{"formula": "Br5 I1 Mo1 Rb2", "sg": "I4mm, no. 107", "xc": "AM05", "mean density of states in a window of roughly ±0.2 eV centred on EF [states/eV per atom]": 0.635, "electron spin polarization in an energy window around EF [%]": 100, "largest on-site spin moment [μB]": 1.718}
{"formula": "Au1 Cu3 Te2", "sg": "I4₁32, no. 214", "xc": "GGA-PBEsol", "formation enthalpy [eV atom⁻¹]": 0.1}
{"formula": "S4 Se2 Sn1 Ta2", "sg": "P3m1, no. 156", "xc": "rVV10", "volume [Å^3/atom]": 22}
{"formula": "La1 Ni1 O2", "sg": "R-3m, no. 166", "xc": "MACE-MPA-0 (machine-learned potential)", "volume [Å^3/atom]": 19}
{"formula": "Ag2 Ge1 S3", "sg": "Cc, no. 9", "xc": "HSE", "theoretical band-gap energy [eV]": 1.6, "experiment": "Ag2 Ge1 S3 (Cmc21): band gap = 1.98 eV (optical absorption edge)"}
{"formula": "Si1 Sn3 Sr4", "sg": "Pmm2, no. 25", "case": "-1.5% uniaxial strain along [001]", "xc": "TM", "theoretical band-gap energy [eV]": 0.0}
{"formula": "Au1 Ca2 Cl1 O2", "sg": "R-3m, no. 166", "case": "+1% biaxial strain in the (0001) plane", "xc": "RS-DDH", "theoretical minimum direct band gap [eV]": 4.858}
{"formula": "Cs1 O4 Rb2 Rh1", "sg": "I-4m2, no. 119", "case": "-2% uniaxial strain along [001]", "xc": "HSE", "magnetization M [μB/atom]": 0.2}
{"formula": "Cs1 F1 S3", "sg": "R3m, no. 160", "xc": "GGA-PBEsol", "volume [Å^3/atom]": 35}
{"formula": "Cr3 Ir1 N1", "sg": "Pm-3m, no. 221", "xc": "vdW-DF-C09", "magnetization M [μB/atom]": 0.0}
{"formula": "As1 Au1 O4", "sg": "C2/c, no. 15", "xc": "GGA-PBEsol", "remark": "doubtful: two programs disagree under PBEsol", "formation enthalpy [eV atom⁻¹]": -0.8}
{"formula": "Ba2 Ga1 Nb1 O6", "sg": "P4/mmm, no. 123", "xc": "HSE", "formation enthalpy [eV atom⁻¹]": -2.7}
{"formula": "Bi2 Ga1 Mg1 Mn4 Pd8", "sg": "C2/m, no. 12", "xc": "r²SCAN", "magnetization M [μB/atom]": 1.1}
{"formula": "anti-Ruddlesden–Popper Ca₄Bi₂O", "case": "+1.2% shear strain between [001] and [100]", "xc": "HSE", "average distance from each atom to its closest neighbor [Å]": 2.717, "smallest first-neighbour distance of bismuth [Å]": 3.247, "longest Bi–X distance (X = first-shell neighbor) [Å]": 3.378}
{"formula": "In3Ga3Sb2As4", "sg": "P3m1", "xc": "PET-MAD-S 1.6 (machine-learned potential)", "formation enthalpy [eV atom⁻¹]": -0.3}
{"formula": "Cu4 Hf1 Se6 Zr1", "sg": "Pm, no. 6", "case": "+1.6% uniaxial strain along [010]", "xc": "MN15", "theoretical band-gap energy [eV]": 2.8}